Computed values

| formula | symmetry | theory | volume [Å³/atom] | measured |
|---|---|---|---|---|
| CePO4 | P21/c | optB86b-vdW | 13 | volume = 12.50 Å³/atom (diffraction) |
| Na3Sn2ClF6 | R-3c, No. 167 | HSE | 18 | - |
| cubic NaClO3 | - | rev-vdW-DF2 | 14 | volume = 14.12 Å³/atom (diffraction) |
| HgF | I4/mmm | r2SCAN0 | 18 | volume = 18.25 Å³/atom (diffraction) |
| spinel CuRh2S4 | Fd-3m | revPBE | 17 | volume = 16.76 Å³/atom (diffraction) |
| B6P | R-3m, No. 166 | r2SCAN+D3 | 9 | - |
| Ni-V-Ga compound Ni2VGa | Fm-3m, No. 225 | revPBE | 12 | volume = 12.23 Å³/atom (diffraction) |
| Cr3B4 | Immm | PBE+D3 | 8 | volume = 8.20 Å³/atom (diffraction) |